First-principles data

Sn4Rh4Mg3 (#71); r2SCAN; ⟨q_Bader⟩(Mg) 1.57 e; ⟨q_Bader⟩(Rh) -1.45 e; ⟨q_Bader⟩(Sn) 0.27 e
BaCoTeO6 (C2); r²SCAN+U; bulk modulus B 104 GPa
Cu3GeO10P2 (#11); r2SCAN; shear modulus μ 48.8 GPa; elastic modulus (E) 125 GPa; Poisson's ratio (μ) 0.28; mass density 4.47 g/cm3; bulk modulus (K) 85.0 GPa; universal anisotropy factor AU 1.1
CuSO4·H2O (#2); r²SCAN+U+rVV10; V/N 9.6 Å³ per atom; vs experiment: volume 9.69 Å³/atom (100 K, diffraction)
Pd2Sc2Ge (#15); r2SCAN; bulk modulus B 122 GPa
NbFeNiO4F2 (#6); r²SCAN+U; n(O 2p) per atom summed over filled states 5.0; oxygen 2p band centre (filled states only, valence band top at zero) -2.73 eV; n(F 2p) per atom summed over filled states 5.7; fluorine 2p band centre (filled states only, valence band top at zero) -4.11 eV
Nb3C2As (P63/mmc); r2SCAN; interband ε2 at 3 eV 12; interband ε2 at 5 eV 9.4
Ag2CaGe2 (#139); r2SCAN; colour parameter L* 69; CIE a* -2; b* -6; chroma in the CIE L*a*b* colour space 6
Zn2Ni2Y (#139); r2SCAN; interband ε2 at 3 eV 10; interband ε2 at 5 eV 4.3
Pd6TiSr (#123); r2SCAN; worst-axis ρ0λ 22.9 ×10⁻¹⁶ Ω m²
Zr3PbO4F6 (#225); r2SCAN; n(Pb 6s) per atom summed over filled states 1.9; lead 6s band centre (filled states only, valence band top at zero) -5.83 eV; n(Pb 6p) per atom summed over filled states 0.7; lead 6p band centre (filled states only, valence band top at zero) -4.17 eV; n(Zr 4d) per atom summed over filled states 1.6; zirconium 4d band centre (filled states only, valence band top at zero) -4.79 eV
In2CuS4 (#227); r2SCAN; computed band gap 0.00 eV
InMnCsBr4 (#11); r²SCAN+U+rVV10; total magnetic moment per atom 0.00 Bohr magnetons per atom
IrEu4 (#141); r2SCAN; shortest Eu–Ir bond length 2.85 Å
IrPt2 (I4/mmm); r2SCAN; shortest Ir–Pt bond length 2.73 Å
Na2ZnSn2S6 (Fdd2); r²SCAN+rVV10; ΔE(VB1–VB2) 0.00 eV
UPbF6 (#225); r²SCAN+U; principal component of the electric field gradient at the lead site -0.74 ×10²¹ V/m²; EFG asymmetry (Pb) 0.00; principal component of the electric field gradient at the fluorine site 4.90 ×10²¹ V/m²; EFG asymmetry (F) 0.09
SnAgSbS4 (#74); HSE06; computed band gap 0.43 eV
Zr12HfMg3 (#123); r2SCAN; nearest-neighbour Zr–Zr distance 3.13 Å; shortest Mg–Zr bond length 3.16 Å; shortest Hf–Zr bond length 3.17 Å
Pt2CdK2O6 (#12); r²SCAN shifted to the HSE06 gap; static refractive index n(0) 2.16; electronic dielectric constant 4.65; n at 589 nm 2.25; zero-frequency electronic birefringence Δn(0) 0.290; birefringence at a wavelength of 589 nm 0.345; V-number 16
Pt4Sr3Ge2 (#12); r2SCAN; 450 nm reflectance 45 %; 550 nm reflectance 46 %; 633 nm reflectance 48 %; 650 nm reflectance 48 %
BeK2Po2 (#72); r²SCAN+rVV10; me* (DOS) 0.18 mₑ; Nc at 300 K 1.9e+18 cm^-3; energy separation to the next conduction band 0.87 eV; effective mass of a hole (m*h) 2.1 mₑ; m*_DOS,h 4.9 mₑ; Nv at 300 K 2.8e+20 cm^-3
Y3LiNa2Se6 (#12); r²SCAN+rVV10 shifted to the HSE06 gap; static refractive index n(0) 2.38; electronic dielectric constant 5.67; n at 589 nm 2.53; zero-frequency electronic birefringence Δn(0) 0.113; birefringence at a wavelength of 589 nm 0.153; V-number 11
CuNi3Y2As4 (#115); r2SCAN; absorption cross section per particle volume (C_abs/V) for a small sphere immersed in water, 400 to 700 nm 16 μm²/μm³; absorption cross section per particle volume (C_abs/V) for a small sphere immersed in water, 700 to 1350 nm 6.7 μm²/μm³